Calculations on Co$_3$O$_4$ (#227) with rVV10 (remark: in its own antiferromagnetic order) yield a magnetic moment of 0.00 μB per atom.
With BEEF-vdW, we obtain for V (#229) a magnetic moment of 0.00 μB per atom.
With BEEF-vdW, we obtain for A15 Nb$_3$Au a magnetic moment of 0.00 μB per atom.
Calculations on EuO (Fm-3m) with GGA-PBEsol yield a magnetic moment of 3.44 μB per atom. Experimentally, it has a saturation moment per atom of 3.4 μB (NaCl type, 0 K).
Calculations on B2 LuPd with AM05 yield a magnetic moment of 0.00 μB per atom.
Calculations on TmPt$_2$ (#227) with rVV10 (remark: 4f moments left out) yield a magnetic moment of 0.00 μB per atom.
With HSE, we obtain for Sr$_2$CuO$_2$Br$_2$ (#139) (remark: in its own antiferromagnetic order) a magnetic moment of 0.00 μB per atom.
Calculations on L21 Co$_2$TiSi with r²SCANh yield a magnetic moment of 0.50 μB per atom. Experimentally, it has a saturation moment per atom of 0.49 μB (L2_1 Heusler, 5 K, SQUID magnetometry).